Simulation summary

1. PtPdSi4 [P4/mmm]: r2SCAN atomic volume 16.0 Å³ per atom
2. Ti5AlC2 [P-6m2], on the lattice of Zr5AlC2: PBEsol+DMFT largest long-lived d-shell local moment in the paramagnetic state 0.832 Bohr magnetons, largest instantaneous d-electron local moment 1.882 Bohr magnetons, quasiparticle mass renormalisation 1.324
3. SrCa3Zn2 [P4/mmm]: PBEsol atomic volume 30.5 Å³ per atom
4. ordered MnGeS0.5Te1.5 [R3m, No. 160]: PBEsol+DMFT (remark: not the ground state) largest long-lived d-shell local moment in the paramagnetic state 4.414 Bohr magnetons, largest instantaneous d-electron local moment 4.462 Bohr magnetons
5. RhCoP [P4/nmm, No. 129]: HSE06 theoretical band-gap energy 0.00 eV
6. Sr2SiO4 [I4/mmm, No. 139]: PBEsol+D3 (remark: without LO-TO splitting) highest phonon wavenumber at q = 0 (without LO–TO splitting) 646 1/cm
7. Al3NAs2 [I-4m2], +1.5% biaxial strain in the (001) plane: LDA atomic volume 17.5 Å³ per atom
8. BaAg2PtAu [I4mm, No. 107]: r2SCAN+SOC E_f -0.39 eV per atom
9. Ga2BiSbS8 [Cmmm]: TASK mean density of states in a window of roughly ±0.4 eV centred on EF 0.368 states/eV per atom
10. InGa2Te2Se [Cm, No. 8]: r2SCAN+D3(BJ) E_f -0.48 eV per atom
11. LiC2O2 [C2/m, No. 12], +2% biaxial strain in the (010) plane, other dimensions held: HSE06 theoretical smallest direct gap 4.132 eV, strain energy per atom 3.099 meV per atom, direction-averaged in-plane stress σip (positive for tension) 2.106 GPa
12. TaPt [Pmma, No. 51], -1% uniaxial strain along [001]: MACE-MPA-0 (machine-learned potential) strain energy per atom 1.637 meV per atom, longitudinal stress in uniaxial tension (+) or compression (−) -3.215 GPa
13. ZrMo2N3 [P-6m2, No. 187]: BLYP atomic volume 11.2 Å³ per atom
14. SrAl2O4 [Pnma, No. 62]: PBEsol atomic volume 10.1 Å³ per atom [experimental value: SrAl2O4 (P21): volume 13.71 Å³/atom (diffraction)]
15. InAlO2 [P63/mmc]: r2SCAN C44 59.74 GPa, Poisson's ratio (Hill) 0.248, longitudinal wave speed cL in a polycrystal 7.040 km s⁻¹, isotropic aggregate VS 4.075 km s⁻¹, Debye temperature derived from elastic moduli 592.9 K
16. SnReS3Se [P3m1, No. 156]: HSE06+D3(BJ) atomic volume 19.6 Å³ per atom
17. BaNiGe [P4/nmm, No. 129]: HSE06 theoretical band-gap energy 0.00 eV
18. NbRhGe [F-43m], +1.5% uniaxial strain along [110]: PBEsol minimum optical phonon frequency ω_min at the Γ point (imaginary modes negative) 196.0 1/cm
19. Hf2TiN2 [R3m]: HSE06 mean density of states in a window of roughly ±0.2 eV centred on EF 0.427 states/eV per atom
20. Si3Se4 [C2/m]: HSE06 E_f -0.04 eV per atom
21. TaPt2Ni [I-4m2, No. 119]: PBEsol bulk modulus B 277 GPa
22. Ta2AgAl [I4/mmm, No. 139]: r2SCAN basal-plane ρe-ph at room temperature 10.49 μΩ cm, 300 K lattice-scattering resistivity along c 34.26 μΩ cm, electron-phonon coupling constant λ 0.360, mean free path of electrons at room temperature 9.105 nm
23. LaCu2Ni3 [P6/mmm]: optB86b-vdW atomic volume 14.5 Å³ per atom
24. PtHg2Zn3 [P4/mmm, No. 123]: PBEsol (remark: without LO-TO splitting) highest phonon wavenumber at q = 0 (without LO–TO splitting) 173 1/cm